{"formula": "Ga2SeS", "sg": "Pnma", "xc": "r2SCAN meta-GGA", "electronic dielectric constant": 6.27, "observed": "Ga2SeS (alloy, P63/mmc): electronic permittivity = 6.21 (single-oscillator fit of optical refractive index)"}
{"formula": "K2MgTe2", "sg": "Ibam, No. 72", "xc": "r2SCAN meta-GGA", "max. principal κ_L (300 K, BTE, r2SCAN) [W m-1 K-1]": 1.15}
{"formula": "Zr3ZnS", "sg": "Cmcm, No. 63", "xc": "r2SCAN meta-GGA", "mass density [g/cc]": 6.26, "decomposition energy ΔE_d (compound minus competing phases) [meV atom⁻¹]": 8, "cohesive energy per atom [eV per atom]": 5.18, "total density of states (TDOS) at E_F [per eV per atom]": 0.86}
{"formula": "Ba2IrGe", "sg": "R3m, No. 160", "xc": "Ziman's formula (on r2SCAN's electron-phonon coupling, with PBEsol's spin-orbit correction)", "temperature coefficient of the phonon-limited resistivity at 300 K (r2SCAN, with any spin-orbit correction) [% per K]": 0.344}